Simulation summary

Within HSEsol, ZnMg3SeTe3 in R3m is found to have a theoretical band gap of 2.3 eV.

zinc blende ZnS was studied in HISS, where its theoretical band gap equals 3.9 eV. In the lab, it shows a band gap of 3.6 eV (β, 0 K).

Within HSE, Cd2Pb2SeTe3 in P3m1 is found to have a theoretical band gap of 1.8 eV.

Na3HF2 in Immm (-0.8% strain applied along the [001] axis) was studied in DFT-LDA, where its theoretical band gap equals 4.4 eV.

Within LDA+U+SOC, Al4Ga3InSr2Ba2 in I4mm is found to have a theoretical band gap of 0.0 eV.

Within HSE, AgMgSn in I4mm (remark: doubtful: it relaxed to a cell whose proportions differ from the given one's by over 8%) is found to have a theoretical band gap of 0.0 eV.

PdCu in P-6m2 was studied in GGA-PBEsol, where its theoretical band gap equals 0.0 eV. In experiments on PdCu (Pm-3m), the band gap is 0 eV (metallic, no gap).

BaS in P6_3/mmc was studied in DD-r²SCANH, where its theoretical band gap equals 3.5 eV. When BaS (rock salt, Fm-3m) is measured, the band gap is 3.78 eV (indirect).